First-principles data

compound & space group & functional & remark & result & experimental value \\
\hline
(010) monoclinic AgAuTe$_{4}$ surface & #13 & DFT-r2SCAN & on (010), next to Te & energy of dissociatively adsorbed H$_{2}$O with adjacent fragments, using the r²SCAN functional 1.42 eV & - \\
orthorhombic Rb$_{2}$AgTaS$_{4}$ & #70 & r2SCAN+rVV10 & - & average volume per atom 29.0 Å^3/atom & volume 29.64 Å³/atom (diffraction) \\
TaCd8Zn7Si16P32 & I-4 & r2SCANh & the magnetic order is undecided & total magnetic moment per atom 0.02 μB per atom & - \\
trigonal CsSnSbTe$_{3}$ & #156 & r2SCAN+rVV10 & - & formation energy -0.51 eV atom⁻¹ & - \\